Computed values

NaTl2ScF6 (space group Fm-3m, #225) | r2SCAN | crystallographic density Dx 6.22 g/cc | energy relative to the most stable decomposition products -36 meV atom⁻¹ | cohesion energy 4.57 eV/atom
RbFeVO4 (space group I-4) | r2SCAN | largest site-resolved magnetic moment 3.19 μB | magnetisation μ0M 0.00 T | energy of the lowest non-ferromagnetic order relative to the ferromagnetic state -9.4 meV per magnetic atom
HfTeS (space group P3m1, #156) | HSE06 | theoretical band-gap energy 0.45 eV
BaZn2BiSb (space group Pnma, #62) | r²SCAN+D3 | net magnetization 0.00 μB/atom
Cs3KSiS4 (space group R3m, #160) | PBE | atomic volume 36.3 Å³ per atom
SrCaCu2P2 (space group P63/mmc, #194) | HSE06 | theoretical band-gap energy 0.00 eV
KTa(PO4)2 (space group C2/m, #12) | r2SCAN | bulk modulus B 34 GPa
Cs2GeIF5 (space group P-6, #174) | r²SCANh | theoretical band-gap energy 4.12 eV
CsTl4I5 (space group R-3m) | r²SCAN+rVV10 | net magnetization 0.00 μB/atom
LaY2GaO6 (space group Cmc21, #36) | r2SCAN | atomic volume 14.1 Å³ per atom
CeB5 (space group P4/mmm, #123) | PBE | ΔEf -0.34 eV/atom
TaW (space group Pnma, #62) | PBE | net magnetization 0.00 μB/atom
V2Ru4GaAs (space group P4/mmm, #123) | r2SCAN | net magnetization 0.25 μB/atom
Ca3EuH8 (space group Cmmm) | r2SCAN | ΔEf -0.64 eV/atom
KCu3As2 (space group R-3m) | HSE06+D3 | ΔEf -0.10 eV/atom
RbLiO (space group Pnma, #62) | r²SCAN+rVV10 | net magnetization 0.00 μB/atom
In3GaP4 (space group I-42m, #121), wavelength: 2090 | crystal optics for second-harmonic generation (r²SCAN's bands, shifted to HSE06's gap) | birefringence at 2090 nm 0.008
Cs2Li3GaO4 (space group Ibam, #72) | r2SCAN | atomic volume 14.9 Å³ per atom
CrVI2Br2 (space group C2/c) | r²SCAN+U+rVV10 (remark: the magnetic order is undecided) | largest site-resolved magnetic moment 3.61 μB | magnetisation μ0M 0.00 T | energy of the lowest non-ferromagnetic order relative to the ferromagnetic state 0.0 meV per magnetic atom
Li2CoO3 (space group C2/m, #12) | r²SCAN+U | crystallographic density Dx 4.20 g/cc | energy relative to the most stable decomposition products -10 meV atom⁻¹
AlNb3O6 (space group R-3, #148) | r2SCAN | crystallographic density Dx 5.31 g/cc | cohesion energy 6.71 eV/atom | electronic density of states at the Fermi level N(EF) 0.09 per eV per atom
Th3Co (space group Cmcm) | PBEsol | crystallographic density Dx 12.44 g/cc | electronic density of states at the Fermi level N(EF) 1.10 per eV per atom
BC3 (space group P63/mmc) | r²SCAN+rVV10 | crystallographic density Dx 1.94 g/cc | energy relative to the most stable decomposition products 236 meV atom⁻¹ | cohesion energy 7.16 eV/atom
RhPd2Pt5 (space group I4/mmm, #139) | PBE | theoretical band-gap energy 0.00 eV
YPtAl (space group P-62m, #189), compare: structure | PBEsol against the same structure | E − E_ref (PBEsol, ref: lower-energy structure in the trial report) 27 meV atom⁻¹
Ba6O5(OH)2 (space group P1, #1) | r2SCAN | crystallographic density Dx 5.61 g/cc | energy relative to the most stable decomposition products 20 meV atom⁻¹ | cohesion energy 4.92 eV/atom
RbPt4P (space group P-1) | r2SCAN | atomic volume 27.0 Å³ per atom
LaAcAg2P4 (space group Cm, #8) | r²SCAN+rVV10 | crystallographic density Dx 6.79 g/cc | energy relative to the most stable decomposition products 57 meV atom⁻¹ | cohesion energy 4.47 eV/atom | electronic density of states at the Fermi level N(EF) 0.14 per eV per atom
LiHfZrN3 (space group R-3m, #166) | r2SCAN | ΔEf -1.59 eV/atom
Ba3Ni4Sb6 (space group C2/m, #12) | PBE | atomic volume 26.8 Å³ per atom
Sr(IO3)2 (strontium iodate) (space group C2/c, #15) | PBE | atomic volume 17.9 Å³ per atom [experimental value: Sr(IO3)2 (P-1): volume = 16.06 Å³/atom (296 K, diffraction)]
CsNa2FeAs2 (space group C2/m, #12) | r2SCAN | atomic volume 28.0 Å³ per atom